Computed values

| crystal | space group | lab value | theory | remark | result |
|---|---|---|---|---|---|
| LaGa3O6 | Pna2_1, No. 33 | - | r2SCAN | - | ρ_calc 6.16 g/cm³; energy above the convex hull of competing phases 37 meV/atom; crystal binding energy relative to isolated atoms 5.44 eV atom⁻¹ |
| Ba2Ru2O7 | Fd-3m | - | r2SCAN | - | enthalpy of formation -1.74 eV atom⁻¹ |
| NiO | P63/mmc | NiO (phase not stated): band gap = 3.7 eV (from high-temperature measurements, conductivity and photoconductivity) | r2SCAN | - | computed band gap 2.32 eV |
| ScW2CoB3 | Cmcm, No. 63 | - | r2SCAN | the magnetic order is undecided | net spin moment 0.00 Bohr magnetons per atom |
| Ba2ZrO4 | P2_1/c, No. 14 | Ba2ZrO4 (I4/mmm): volume = 17.16 Å³/atom (diffraction) | r2SCAN | - | average volume per atom 16.9 Å³/atom |
| NiScF7 | Imma, No. 74 | - | r2SCAN | - | average volume per atom 13.4 Å³/atom |
| V3Cu4 | I4/mmm | - | r2SCAN | - | max. atomic moment 1.33 μB; saturation magnetization 0.00 T; magnitude of the spin polarisation of the Fermi-level density of states 0.00 %; energy change from FM to the most stable non-FM ordering -51.2 meV per magnetic atom |
| cubic cobalt diselenide | - | formation enthalpy = -105.5 kJ/mol (298.15 K, selected mean of calorimetric and electrochemical cell values) | revTPSS | - | enthalpy of formation -0.30 eV atom⁻¹ |